Computed values

* Ca1 Pb1 Sn1 Sr1 Te4 in P2/m: r2SCAN hole mass (harmonic mean over directions) 0.295 m_e
* Hf3 O8 Sc5 in R-3m: PBEsol lowest optical phonon at the zone centre (negative if imaginary) -102.3 cm⁻¹
* SrPbGe2O6 in Fm-3m, +0.75% uniaxial strain along [111]: r2SCAN volume 11.3 Å³/atom
* Ba2 Os1 P2 in I4/mmm: r2SCAN density of states within about 0.2 eV of the Fermi level 0.437 states/eV per atom, spin polarisation near the Fermi level -41.46 %, largest spin moment on one atom 0.371 μB
* B4 Cr3 in Immm: HSE06 density of states within about 0.2 eV of the Fermi level 0.363 states/eV per atom
* scheelite-type LuVO4 in I41/a, +0.8% biaxial strain in the (001) plane: DD-RSH-CAM calculated smallest direct gap 5.524 eV; vs expt.: unstrained LuVO4 (I41/amd): band gap = 3.76 eV (optical absorption)
* Al7 P1 Sb6 in I-4m2: PET-MAD-S 1.6+D3(BJ) (machine-learned potential) lowest optical phonon at the zone centre (negative if imaginary) 43.07 cm⁻¹
* C28H14O6 in P21/c, at 4 GPa: r2SCAN+D3(BJ) volume 8.2 Å³/atom; vs expt.: C28H14O6 (P21/c) at ambient pressure: volume = 10.24 Å³/atom (diffraction)
* AlSnO3 in P-31m: r2SCAN calculated smallest direct gap 2.627 eV
* Pd6 Rh1 V1 in P4/mmm: r2SCAN density of states within about 0.4 eV of the Fermi level 1.221 states/eV per atom, shear modulus (Hill average) 75.53 GPa, Young's modulus (Hill average) 200.1 GPa, elastic constant C11 321.8 GPa, elastic constant C12 92.90 GPa, elastic constant C13 159.8 GPa
* Ge1 Pt6 Si2 in Fmmm: PBEsol density of states within about 0.2 eV of the Fermi level 0.258 states/eV per atom
* Br2 Cl1 Na3 in P-3m1: SCAN+rVV10 mean electron effective mass 0.35 m_e
* MgBeZn4S6 in Cm, -1% uniaxial strain along [100]: PET-OMat-S (machine-learned potential) energy relative to the unstrained cell 0.511 meV/atom, uniaxial stress, positive in tension -0.841 GPa
* Sr2RuS4 in I4/mmm, at 2 GPa: PBEsol calculated band gap 0.00 eV
* Ga1 Hg1 Rh2 in P42/mmc: PBEsol volume 15.0 Å³/atom
* Mg3HgZnTe5 in R3m: HSE06 volume 33.1 Å³/atom
* Au1 Bi1 Sn1 in F-43m: RPA@r2SCAN formation energy 0.01 eV/atom
* CuTi4Al5 in P4/mmm: r2SCAN formation energy -0.42 eV/atom
* Ag2 Cl6 Na1 P1 in R3: TM (remark: doubtful: it includes the strain energy of another functional's geometry) formation energy -0.76 eV/atom
* Ag1 Cd2 Sc1 in Fm-3m: r2SCAN density of states within about 0.2 eV of the Fermi level 0.432 states/eV per atom, mean Fermi velocity 5.864 10⁵ m/s, shear modulus (Hill average) 26.31 GPa, Young's modulus (Hill average) 71.17 GPa, elastic constant C11 89.80 GPa, elastic constant C12 75.88 GPa
* Br1 C2 Cs1 N2 Pd1 in I4/mmm: HSE06 calculated smallest direct gap 3.033 eV
* C6H8Ga2O4 in P-1: r2SCAN+D3(BJ) shear modulus (Hill average) 10.91 GPa, Young's modulus (Hill average) 28.86 GPa, Poisson's ratio (Hill average) 0.323
* Au1 Ga1 Te2 in I4/mcm: PBEsol density 9.337 g/cm³, mean distance to the nearest neighbour 2.832 Å, lattice constant a 7.288 Å, lattice constant c 6.990 Å, mean distance from the Au site to its 10 nearest neighbours 3.220 Å
* O1 Sn2 Zr2 in P4/mmm: SevenNet-0 (machine-learned potential) (remark: without LO-TO splitting) highest zone-center phonon frequency 368 cm-1
* Fe1 Ni1 Pt6 in P4/mmm, +4.5% biaxial strain in the (001) plane: PBEsol net magnetic moment 0.15 μB/atom
* Ni1 Pd1 Sr2 in P63/mmc: r2SCAN elastic constant C13 8.59 GPa, elastic constant C33 33.73 GPa, elastic constant C44 4.20 GPa, largest spin moment on one atom 0.335 μB, Poisson's ratio (Hill average) 0.319
* Br2 Cu1 Fe1 I2 in P1, +2% biaxial strain in the (001) plane, other dimensions held: HSE03 hole mass (harmonic mean over directions) 2.560 m_e, largest spin moment on one atom 3.921 μB
* FeH3 in Pm-3m: MACE-MPA-0 (machine-learned potential) bulk modulus 222 GPa
* Hg1 Pb3 Te4 in P4/mmm, at 2 GPa: r2SCAN change in volume -4.226 %
* MgHg4S5 in P3m1, -1% uniaxial strain along [1-100]: PBEsol volume 24.9 Å³/atom
* Ir4HgIn3 in P4/mmm: MACE-MPA-0 (machine-learned potential) (remark: doubtful: it relaxed to a cell whose proportions differ from the given one's by over 8%) elastic constant C44 78.90 GPa, Poisson's ratio (Hill average) 0.384, longitudinal speed of sound in a polycrystal 3.928 km/s, transverse speed of sound in a polycrystal 1.705 km/s, elastic Debye temperature 222.2 K
* As2 Ga1 In3 Sb2 in Pmm2, -1.5% biaxial strain in the (001) plane: PBEsol volume 29.5 Å³/atom